Formula, Symmetry, Case, Method, Remark, Result, experiment
rutile NbO₂, -, -, vdW-DF-cx, -, volume per atom 11.8 Å^3/atom, NbO2 (I41/a): volume = 11.68 Å³/atom (diffraction)
MoS2, -, sheet, DFT-PBEsol, without LO-TO splitting, highest optical phonon frequency at Γ 475 1/cm, -
IrCo₃Si₄, #146, shear strain of +1.5% between the [0001] and [11̄00] directions, DFT-PBE, -, strain energy per atom 0.770 meV/atom; shear stress 1.433 GPa, -
ordered Ge₀.₅Si₀.₅AsCl, #5, (001) plane strained biaxially by +2.25%, PBE+D3(BJ), -, calculated minimum vertical band gap 1.196 eV, -